DFT results

| crystal | space group | case | method | remark | ΔEf [eV/atom] | expt. |
|---|---|---|---|---|---|---|
| ZrNb2CN2 | P-3m1 | - | PBE | - | -1.15 | - |
| Hg2Zn2S3Se | Pm | - | PET-OMAD-S+D3(BJ) (machine-learned potential) | - | -0.46 | - |
| La2FeTiS6 | Fm-3m | - | SevenNet-0 (machine-learned potential) | - | -1.41 | - |
| ReSTe | P-3m1 | - | PBE+D3(BJ) | - | -0.06 | - |
| K2PbPBr | Cmmm | - | r2SCAN | - | -0.72 | - |
| PbGe9 | Imm2 | - | LDA | - | 0.08 | - |
| NaLaZr2O6 | Fm-3m | - | PBE | doubtful: it includes the strain energy of another functional's geometry | -3.07 | - |
| TaNbO5 | Pmn21 | - | PW91 | doubtful: it includes the strain energy of another functional's geometry | -2.82 | - |
| LiCu2 | P-3m1 | - | PBEsol | - | 0.01 | - |
| 4H-ZnS | - | initially P63mc, polymorph 2 | PET-MAD-S 1.6 (machine-learned potential) | - | -1.02 | ZnS (sphalerite, F-43m): formation enthalpy = -205.98 kJ/mol (298.15 K) |
| Cs2Ba2Cl3I3 | Pmmm | - | PBE+D3(BJ) | doubtful: it includes the strain energy of another functional's geometry | -2.14 | - |
| CuCl2 | Fm-3m | - | r²SCAN+D3(BJ) | doubtful: it includes the strain energy of another functional's geometry | -0.21 | CuCl2 (C2/m): formation enthalpy = -220.1 kJ/mol (298 K) |
| Al8Te3Se3S2 | Pm | - | PET-OMAD-S+D3(BJ) (machine-learned potential) | - | -0.49 | - |
| LiGaSSe | P3m1 | - | vdW-DF-cx | doubtful: it includes the strain energy of another functional's geometry | -0.73 | - |
| LaYO3 | P3m1 | - | PBEsol | - | -3.56 | - |
| CuIn2Sn2 | C2/c | - | PBEsol | - | -0.02 | - |
| Ba4HfSnZr2O12 | P4/mmm | - | LDA | doubtful: it includes the strain energy of another functional's geometry | -3.55 | - |
| Na2HgSiO4 | C2221 | - | PBEsol | - | -1.86 | - |
| Ga2NAs | P-4m2 | - | PBEsol | - | -0.15 | - |
| NiMo2 | Fm-3m | - | PBE | - | 0.67 | - |
| Zr4SSe7 | Pm | - | PBE+D3(BJ) | - | -1.38 | - |
| anti-rutile Ti2N | - | - | PBEsol | - | -1.49 | formation enthalpy = -397.4 kJ/mol (handbook value quoted as experimental) |
| TaWCrAsP2 | Cm | - | LDA | - | -0.50 | - |
| Ni5Au7AgSn3 | Amm2 | - | r²SCAN+rVV10 | doubtful: it includes the strain energy of another functional's geometry | 0.08 | - |
| CuO | Cmce | - | r²SCAN+rVV10 | doubtful: it includes the strain energy of another functional's geometry | -0.59 | CuO (monoclinic, C2/c): formation enthalpy = -157.3 kJ/mol, or -0.8152 eV/atom |
| Ba2SrV2O8 | R3m | - | PBE+U | - | -3.03 | - |
| Fe2W Laves phase | - | - | PBEsol | doubtful: it includes the strain energy of another functional's geometry | -0.07 | - |
| BiAuNiSn | P3m1 | - | PBE | - | -0.12 | - |
| BaSrHf2O6 | P4/mmm | - | PBE | - | -3.36 | - |
| NbPtS2Se2 | P3m1 | - | LDA | - | -0.72 | - |
| Ge3SnI8 | P3m1 | - | r2SCAN | doubtful: it includes the strain energy of another functional's geometry | -0.52 | - |
| Zn2GeSe3 | P3m1 | - | rev-vdW-DF2 | - | -0.42 | - |